DFT results

HSE06@PBE predicts that CdS$_4$Y$_2$ thiospinel (+1% biaxial strain parallel to (001), zero out-of-plane strain) has a theoretical smallest direct gap of 2.136 eV. PBE predicts that hexagonal CsLiS (P6$_3$/mmc, No. 194) has a lowest optical phonon at the zone centre (negative if imaginary) of 41.68 cm⁻¹. PET-OMat-S (machine-learned potential) predicts that orthorhombic ordered PbS$_{0.75}$Se$_{0.25}$ (Pmmm, No. 47) ((001) biaxial strain, ε = -1.2%) has an energy relative to the unstrained cell of 2.223 meV/atom and a mean in-plane stress, positive in tension of -1.078 GPa. PET-OMAD-S (machine-learned potential) gives a sheet of GeBi2Se2Te2 a mean in-plane Young's modulus of the sheet of 57.00 N/m. HSE06@PBE predicts that Ag2PdBr4 (P4/mmm) has a theoretical band gap of 1.47 eV. PET-OMat-S (machine-learned potential) gives cubic In$_2$Ni (Fm$\bar{3}$m, No. 225) a longitudinal speed of sound in a polycrystal of 3.801 km/s, a transverse speed of sound in a polycrystal of 1.954 km/s and an elastic Debye temperature of 239.4 K. PBEsol gives a two-dimensional crystal of ordered WS$_{1.5}$Se$_{0.5}$ (+1.5% in-plane biaxial strain) (remark: doubtful) an electron affinity of 3.77 eV. PBE+D3(BJ) gives PdNiTe4 (P2/m) (+0.75% shear strain between [010] and [100]) a density of states within about 0.2 eV of the Fermi level of 0.486 states/eV per atom, an energy relative to the unstrained cell of 0.151 meV/atom and a shear stress of 0.276 GPa. Experimentally, unstrained CrTe (NiAs type, P63/mmc) has an ordered moment of 2.45 μB (for Cr). SCAN predicts that NiAs-type CrTe (P6$_3$/mmc, No. 194) (+1% [11$\bar{2}$0] uniaxial strain) has a density of states within about 0.2 eV of the Fermi level of 0.348 states/eV per atom, a mean Fermi velocity of 4.587 10⁵ m/s, a spin polarisation near the Fermi level of 99.99 % and a largest spin moment on one atom of 3.991 μB. Measurements on O2Te (P41212) find a formation enthalpy of -322.6 kJ/mol (298 K). PBE+D3(BJ) gives orthorhombic O$_2$Te (P2$_1$2$_1$2$_1$, No. 19) (remark: doubtful: it includes the strain energy of another functional's geometry) an energy of formation of -1.08 eV per atom. SevenNet-0 (machine-learned potential) predicts that trigonal AsGaIn$_2$Sb$_2$ (P3m1, No. 156) has an elastic constant C44 of 12.80 GPa. r2SCAN gives orthorhombic NbO$_6$Pb$_2$Sc (Pmm2, No. 25) a lattice constant a of 4.018 Å, a lattice constant b of 8.089 Å, a density of 7.731 g/cm³, a mean distance to the nearest neighbour of 2.040 Å and a longest distance from Nb to its first shell of neighbours of 2.034 Å. SevenNet-0 (machine-learned potential) gives Sr2FeTaO6 (P4/mmm) an elastic constant C44 of 70.51 GPa, a Poisson's ratio (Hill average) of 0.264, a longitudinal speed of sound in a polycrystal of 6.318 km/s, a transverse speed of sound in a polycrystal of 3.579 km/s and an elastic Debye temperature of 502.8 K. PET-MAD-S 1.6 (machine-learned potential) predicts that tetragonal AlAs$_2$Tl (P4/mmm, No. 123) (1.5 GPa) has a volume of 21.8 Å³ per atom. HSE06@PBE predicts that tetragonal S$_2$SeZn$_3$ (I$\bar{4}$m2, No. 119) ((001) biaxial strain, ε = -0.5%) has a theoretical band gap of 2.85 eV. PBE+U gives trigonal CoF$_5$OV (P3$_1$, No. 144) an energy of formation of -2.60 eV per atom. PBEsol predicts that MoSi2-type AlAu$_2$ (4 GPa) has a change in volume of -2.402 %. LDA predicts that rhombohedral ordered AgCl$_{0.5}$Br$_{0.5}$ (R$\bar{3}$m, No. 166) has a lattice constant a of 3.884 Å, a lattice constant c of 18.79 Å, a density of 6.718 g/cm³ and a mean distance to the nearest neighbour of 2.715 Å. PBEsol predicts that orthorhombic CN$_3$Nb$_2$Ti$_2$ (Cmmm, No. 65) (-1.5% [001] uniaxial strain) has a lattice constant a of 6.149 Å, a lattice constant b of 8.675 Å, a lattice constant c of 3.012 Å, a density of 6.938 g/cm³, a mean distance to the nearest neighbour of 2.132 Å and a shortest distance from N to its first shell of neighbours of 2.153 Å. PBE predicts that Ag3FBr2 (P-3m1) has an elastic constant C44 of 10.30 GPa. PBEsol predicts that orthorhombic ordered Ta$_{0.5}$Nb$_{0.5}$N (Pmm2, No. 25) (+1.5% [100]/[001] shear strain) has a mean distance to the nearest neighbour of 2.197 Å, a shortest distance from N to its first shell of neighbours of 2.186 Å and a longest distance from N to its first shell of neighbours of 2.247 Å. Measurements on Cs2F6Si (Fm-3m) at ambient pressure find a highest zone-centre phonon of 723 cm⁻¹ (powder, infrared absorption in Nujol mull). r2SCAN predicts that cubic Cs$_2$F$_6$Si (Fm$\bar{3}$m, No. 225) (5 GPa) (remark: without LO-TO splitting) has a top optical phonon of 740 cm⁻¹. GFN1-xTB (tight binding) gives hexagonal MoS$_4$Ti (P$\bar{6}$m2, No. 187) ((0001) biaxial strain, ε = -1.5%) (remark: doubtful: it relaxed to a cell whose proportions differ from the given one's by over 8%) an energy relative to the unstrained cell of 4.297 meV/atom and a mean in-plane stress, positive in tension of -2.896 GPa. PBEsol gives monoclinic HfLi$_2$O$_3$ (C2/m, No. 12) (+3% biaxial strain parallel to (001), zero out-of-plane strain) an energy relative to the unstrained cell of 19.25 meV/atom and a mean in-plane stress, positive in tension of 8.860 GPa. As measured, O2Pt (P-3m1) has a band gap of 1.8 eV (nanostructure, quoted from Jin et al.). PBE0@PBE predicts that α-O$_2$Pt (P$\bar{3}$m1, No. 164) ((0001) biaxial strain, ε = +1.2%) has a theoretical band gap of 3.40 eV. PET-OMat-S (machine-learned potential) gives a two-dimensional crystal of Sc$_2$SeTe$_2$ (remark: without LO-TO splitting) a top optical phonon of 258 cm⁻¹. MACE-MPA-0 (machine-learned potential) predicts that trigonal ordered Si$_{0.125}$Ge$_{0.875}$ (P3m1, No. 156) has a volume of 23.0 Å³ per atom. rev-vdW-DF2 gives a sheet of GeSiCS (remark: doubtful) an ionization potential of 4.25 eV. r2SCAN predicts that trigonal ordered W$_{0.5}$Mo$_{0.5}$N (P3m1, No. 156) has a density of states within about 0.4 eV of the Fermi level of 0.384 states/eV per atom. r2SCAN gives rhombohedral GaO$_6$Sc$_3$ (R3, No. 146) (remark: doubtful) a hole mass (harmonic mean over directions) of 1.603 m_e. MACE-MPA-0 (machine-learned potential) predicts that tetragonal Co$_2$Cu (P4/mmm, No. 123) has an energy of formation of 0.76 eV per atom. PBE gives alpha-AlF3 (R-3c) (at 6 GPa) a mean electron mass of 0.54 electron masses.